Calculated properties

When PdGeSi (I4mm) is calculated with r²SCAN, the volume is 16 Å³ per atom.
We ran WC on Hg3SeTe2 (P63mc) and found that its volume is 33 Å³ per atom.
We ran r²SCAN on ZrTiN2 (C2/m) and found that its volume is 11 Å³ per atom.
We ran PET-OMat-S (machine-learned potential) on GaIn4PAs4 (Imm2) ([010] axis strained uniaxially by -2.4%) and found that its volume is 27 Å³ per atom.
When the titanium platinum nickel germanide Ti2PtNiGe2 (R3m) ([0001] axis strained uniaxially by -2%) is calculated with SevenNet-l3i5 (machine-learned potential), the volume is 16 Å³ per atom.
We ran r²SCAN on the scandium silver telluride ScAgTe2 (P-421m) and found that its volume is 27 Å³ per atom.
In the lab, MoS2 (R3m) at ambient pressure shows a volume of 17.68 Å³/atom (diffraction). We ran vdW-DF-cx on 3R-MoS2 (R3m) (at 1 GPa) and found that its volume is 17 Å³ per atom.
We ran HSE on Al2In2PAs3 (P3m1) and found that its volume is 25 Å³ per atom.